Calculated properties

YGdGe<sub>2</sub> in Amm2 (-0.5% biaxial strain in the (100) plane) was studied in PBEsol, where its mean atomic volume equals 22.2 Å³ per atom.
Within PET-MAD-S 1.6+D3(BJ) (machine-learned potential), AuKO<sub>2</sub> in Cmcm is found to have a mean atomic volume of 18.6 Å³ per atom. In experiments on AuKO2 (Pmmm), the volume is 15.75 Å³/atom (diffraction).
CdSnSe2 in P-6m2 was studied in r²SCAN+rVV10, where its mean atomic volume equals 33.9 Å³ per atom.
Cu3In2GaO6 in P-3m1 was studied in PBEsol, where its mean atomic volume equals 12.8 Å³ per atom.
Ru2NiAl3 in Pmmm (+1.5% uniaxial strain along [100]) was studied in PET-MAD-S 1.6 (machine-learned potential), where its mean atomic volume equals 12.9 Å³ per atom.
rock-salt CdS was studied in PBEsol, where its mean atomic volume equals 19.8 Å³ per atom. As measured, CdS (F-43m) has a volume of 24.81 Å³/atom (diffraction).
Ti3Zn in Pmm2 (-1.5% biaxial strain in the (001) plane) was studied in PET-OMat-S (machine-learned potential), where its mean atomic volume equals 16.3 Å³ per atom.
TiAlHf<sub>2</sub>C<sub>4</sub> in Pmmm (+0.5% uniaxial strain along [100]) was studied in LDA, where its mean atomic volume equals 11.0 Å³ per atom.
Within PBE, BiPbMnBa in Imm2 (+2.4% uniaxial strain along [001]) is found to have a mean atomic volume of 33.3 Å³ per atom.
Within PBE, Si<sub>8</sub>GeCSn<sub>6</sub> in Cm is found to have a mean atomic volume of 24.4 Å³ per atom.
C16 NiZr<sub>2</sub> in I4/mcm (+3% biaxial strain in the (100) plane) was studied in CHGNet 0.3.0 (machine-learned potential), where its mean atomic volume equals 18.8 Å³ per atom. As measured, unstrained NiZr2 (I4/mcm) has a volume of 18.32 Å³/atom (diffraction).
Within PBEsol, ordered Ta<sub>0.5</sub>Nb<sub>0.5</sub>N in Imm2 (-1.5% biaxial strain in the (001) plane) is found to have a mean atomic volume of 10.4 Å³ per atom.
Within PBE, ordered Zr<sub>0.4</sub>Ti<sub>0.6</sub>N in R-3m (-0.5% biaxial strain in the (0001) plane) is found to have a mean atomic volume of 10.6 Å³ per atom.
Within MACE-MPA-0 (machine-learned potential), Al<sub>2</sub>LuYO<sub>6</sub> in P-3m1 is found to have a mean atomic volume of 11.7 Å³ per atom.
Within PBE, ordered TiTa<sub>0.5</sub>Nb<sub>0.5</sub>Ru<sub>2</sub> in P4/mmm is found to have a mean atomic volume of 15.3 Å³ per atom.
B<sub>5</sub>P<sub>2</sub>As<sub>2</sub>Sb in Imm2 was studied in SevenNet-l3i5+D3(BJ) (machine-learned potential), where its mean atomic volume equals 13.4 Å³ per atom.